DFT results

compound	symmetry	system	theory	remark	result	measured
rutile MgF2	P42/mnm	-	DFT-r2SCAN	doubtful: it includes the strain energy of another functional's geometry	heat of formation -3.88 eV/atom	formation enthalpy = -263.8 kcal/mol (298 K)
In3Al2As2Sb3	Imm2	(100) face, 6.7 Å film	PBE+D3(BJ)	-	electron affinity 4.63 eV	-
BaHfAl4	F-43m	Ti substituting for Hf, 1 in 4	WC	-	density of electronic states g(E) within roughly 0.4 eV on either side of the Fermi level 0.604 states/eV per atom; DOS spin polarization near E_F 6.80 %; total spin moment m_s of the cell 2.139 μB; largest single-site spin moment (m_max) 1.478 μB	-
Ti3CN2	P-3m1	neutral C on the N site, 24-atom cell	DFT-PBE	-	average outward movement of the atoms coordinating the defect site -0.010 Å; largest displacement of a host atom 0.017 Å	-
hexagonal GeO2	-	(0001) face, 9.6 Å film	DFT-r2SCAN	doubtful: it includes the strain energy of another functional's geometry	γ_surf 0.62 J/m²	-
ferroelectric LiTaO3	-	(11-20) face, 5.1 Å film	DFT-PBEsol	-	electron affinity 2.48 eV	-
PdPtS2	Pmm2	-	DFT-PBEsol	-	wavenumber of the lowest-lying optical phonon at the Brillouin zone centre (negative if imaginary) 38.31 cm⁻¹	-
PtNiZn2	Pmmm	(110) surface, 10.7 Å film	DFT-r2SCAN	doubtful: it includes the strain energy of another functional's geometry	γ_surf 1.52 J/m²	-
HfZrTi2O8	P2	Ta atom occupying a Ti lattice site (site 2 of 2), 1 in 4	DFT-r2SCAN	-	lattice constant a 4.793 Å; unit cell dimension b 5.652 Å; unit cell dimension c 5.089 Å; avg. dopant–NN distance (4 neighbors) 1.956 Å; ΔV_atom/V_atom 1.609 %	-
MgSn5O6	-	atomically thin sheet	DFT-HSE06	doubtful	electron affinity 2.45 eV	-
Al4N3F3	C2	(100) face, 16.2 Å film	DFT-PBEsol	-	γ_surf 1.86 J/m²	-
Si7Ge	Cm	Ga atom occupying a Ge lattice site, 1 in 4	DFT-PBEsol	-	lattice constant a 14.39 Å; unit cell dimension b 3.848 Å; unit cell dimension c 6.663 Å; avg. dopant–NN distance (4 neighbors) 2.396 Å; ΔV_atom/V_atom 0.072 %	-
SiGe	Pm	neutral Ge self-interstitial, 32-atom cell, Si-rich	DFT-r2SCAN	doubtful: it includes the strain energy of another functional's geometry	E_form 3.54 eV	-
CrPS4	C2/m	atomically thin sheet, 2 layers	rev-vdW-DF2	-	energy of cleavage 0.31 J/m²	-
Tl3AsSe3	R3m	-	DFT-r2SCAN	-	lattice constant a 10.17 Å; unit cell dimension c 7.110 Å	a = 9.8, c = 7.08 Å
SnSiO4	Pmn21	(100) surface, 4.4 Å film	DFT-r2SCAN	-	electron affinity 6.74 eV	-
Cu2SnS3	Cc	(010) face, 16.9 Å film	DFT-r2SCAN	-	VBM depth below vacuum 4.89 eV	Cu2SnS3 (Cc): ionisation energy = 5.18 eV (powder, photoemission yield spectroscopy)
InAlGa2O6	R3	-	DFT-PBE	-	calculated electronic band gap 2.96 eV	-
Na4TiP2O9	Cmme	Mg atom occupying a Na lattice site (site 1 of 3), 1 in 8	DFT-r2SCAN	-	calculated largest gap near E_F 3.847 eV; calculated highest occupied to lowest unoccupied eigenvalue gap 0.000 eV	-
rutile-type ZrO2	-	(001) face, 9.7 Å film	DFT-PBEsol	-	γ_surf 1.66 J/m²	ZrO2 (amorphous): mean surface energy = 0.7 J/m² (surface enthalpy, derived from calorimetric data)
Pb2SSe	P3m1	-	PET-MAD-S 1.6 (machine-learned potential)	-	compression modulus 20 GPa	-
GaAl4Sb5	Cm	Hg atom occupying an Al lattice site (site 1 of 2), 1 in 12	DFT-PBE	doubtful: it includes the strain energy of another functional's geometry	substitution energy E_sub 1.03 eV	-
GaAlP2	Pmn21	neutral P vacancy (next to 1 Al and 3 Ga), under +1.5% of biaxial strain in the (001) plane, 32-atom cell	DFT-PBEsol	doubtful: the moment doesn't fit the electron count, so bands are partly filled on this k-mesh	total spin moment m_s of the cell 0.521 μB; largest single-site spin moment (m_max) 0.067 μB	-
Al6Se5S	-	atomically thin sheet	PBE0@PBE	-	VBM depth below vacuum 6.81 eV	-